First-principles data

CdCoF<sub>5</sub> (Immm), spins alternating (110) planes; LDA; highest spin moment of any atom 2.853 Bohr magnetons
Li<sub>2</sub>RaTiSe<sub>4</sub> (I-42m); MS0; ΔE<sub>f</sub> -1.48 eV atom⁻¹
Cu2HgSnSe2S2 (Fmm2), -0.8% biaxial strain in the (001) plane; r2SCAN; volume 22.9 A^3/atom
Sb4S3Se2Te (P3m1); rev-vdW-DF2; density 5.329 g cm⁻³; average nearest-neighbor distance ⟨d<sub>NN</sub>⟩ 2.818 Å; unit-cell edge length a 4.017 Å; lattice parameter c 19.37 Å; average Sb-site bond length (first coordination sphere) 2.852 Å
Ca<sub>2</sub>LiZn<sub>3</sub>Al<sub>4</sub> (P-4m2); mBEEF (remark: doubtful); density of states within about 0.2 eV of the Fermi energy 0.379 states/eV per atom
Ti<sub>3</sub>MoN<sub>4</sub> (R-3m); LDA; calculated band gap 0.00 eV
Co<sub>4</sub>Ga (I4/m); HSE06; net magnetic moment μ 1.31 μ_B/atom
L21 MnCo<sub>2</sub>Al, -1.6% biaxial strain in the (110) plane; v2-sregTM; density of states within about 0.2 eV of the Fermi energy 0.461 states/eV per atom; Fermi velocity averaged over the Fermi surface 1.716 10⁵ m/s; spin polarization near the Fermi level 90.76 %; highest spin moment of any atom 2.560 Bohr magnetons
TlGaSSe (P6<sub>3</sub>mc), +2.4% uniaxial strain along [11-20]; GAM; calculated direct band gap 0.337 eV
Cd<sub>3</sub>Be<sub>2</sub>Se<sub>3</sub>Te<sub>2</sub> (R3m), at 4 GPa; PBEsol; density of states within about 0.2 eV of the Fermi energy 0.241 states/eV per atom
SrTeWO<sub>6</sub> (P3); mTASK (remark: doubtful); CBM effective mass 2.76 m0
Cu3AsS4 (Amm2); r2SCAN; density of states within about 0.4 eV of the Fermi energy 0.500 states/eV per atom; relative energy vs. I-42m ordering 85.97 meV per atom
Lu<sub>3</sub>PdNi<sub>2</sub> (P4/mmm); WC; density of states within about 0.2 eV of the Fermi energy 0.610 states/eV per atom
HfTi2Pd4Sb4 (Ama2); PET-OMat-S (machine-learned potential); ΔE<sub>f</sub> -0.59 eV atom⁻¹
InIrF<sub>6</sub> (R-3); r2SCAN; calculated direct band gap 2.237 eV
BaInGaO<sub>4</sub> (Imma); PBEsol; calculated direct band gap 1.741 eV
Pb<sub>7</sub>STe<sub>6</sub> (C2/m), +1% biaxial strain in the (001) plane, other dimensions held; GFN1-xTB (tight binding); energy relative to the unstrained structure 4.409 meV per atom; avg. in-plane stress (+ = tension) 2.401 GPa
Mg3Zn3S2Se4 (P3m1), at 2 GPa; PBEsol; calculated band gap 1.83 eV
Zr<sub>2</sub>CoGe (P2<sub>1</sub>/m), +1% biaxial strain in the (010) plane; vdW-DF3-opt2; density of states within about 0.2 eV of the Fermi energy 0.958 states/eV per atom; energy relative to the unstrained structure 1.887 meV per atom; avg. in-plane stress (+ = tension) 1.600 GPa
LiS (P63/mmc); r2SCAN; unit-cell edge length a 3.960 Å; lattice parameter c 9.580 Å; density 1.991 g cm⁻³; average nearest-neighbor distance ⟨d<sub>NN</sub>⟩ 2.360 Å; smallest separation between any lithium atom and another atom 2.524 Å
Ca<sub>3</sub>LuNP<sub>2</sub> (Immm); HSE06; calculated direct band gap 1.470 eV
MnGa<sub>2</sub>SbO<sub>8</sub> (Cmmm), at 20 GPa; v2-sregTM; density of states within about 0.4 eV of the Fermi energy 0.187 states/eV per atom; spin polarization near the Fermi level 76.12 %; highest spin moment of any atom 2.192 Bohr magnetons
Nb<sub>2</sub>W<sub>2</sub>S<sub>7</sub>Se (P3m1); rev-vdW-DF2; ΔE<sub>f</sub> -1.02 eV atom⁻¹
Ge<sub>4</sub>SiC<sub>3</sub> (R3m); LDA (VWN); density of states within about 0.2 eV of the Fermi energy 0.251 states/eV per atom
4H-GaSe, -2.4% uniaxial strain along [1-100]; rev-vdW-DF2; calculated band gap 0.88 eV [experimental value: GaSe (P63mc): band gap 3.5 eV (film, 1 layer, 77 K, scanning tunnelling spectroscopy)]
Pd2CuGe (Fm-3m); LDA (VWN); density of states within about 0.2 eV of the Fermi energy 0.491 states/eV per atom; Fermi velocity averaged over the Fermi surface 6.929 10⁵ m/s
BaBiLiSSe<sub>2</sub> (Cmcm); LDA; orientationally averaged effective hole mass (harmonic average) 0.364 m0
NbRuCoGa (F-43m), on the lattice of NbRuCoAl; r2SCAN; density of states within about 0.2 eV of the Fermi energy 0.384 states/eV per atom; Fermi velocity averaged over the Fermi surface 3.435 10⁵ m/s; spin polarization near the Fermi level 96.78 %; arithmetic mean of the Voigt and Reuss shear moduli 77.95 GPa; Hill Young's modulus E<sub>H</sub> 208.9 GPa; c<sub>11</sub> 277.7 GPa
Ge<sub>5</sub>Si<sub>5</sub>C<sub>2</sub> (Cm), +1.6% uniaxial strain along [010]; PBEsol; density of states within about 0.4 eV of the Fermi energy 0.172 states/eV per atom; energy relative to the unstrained structure 1.379 meV per atom; uniaxial normal stress (compression negative) 1.688 GPa
As<sub>2</sub>S<sub>2</sub>Se (R3m), +1% biaxial strain in the (0001) plane; rev-vdW-DF2; CBM effective mass 0.19 m0
ZrNi<sub>2</sub>Si<sub>5</sub> (I4/mmm); SOGGA; ΔE<sub>f</sub> -0.42 eV atom⁻¹
Ba<sub>2</sub>BiTaO<sub>6</sub> (R-3), at 4 GPa; GW (G0W0 from PBEsol); E<sub>onset</sub> (α = 10 μm⁻¹) 4.113 eV; reflectivity at 589 nm 15.06 %; optical constant n at 589 nm 2.268; optical extinction coefficient at a wavelength of 589 nm 0.000; optical constant n at 193 nm 2.706; optical extinction coefficient at a wavelength of 193 nm 1.354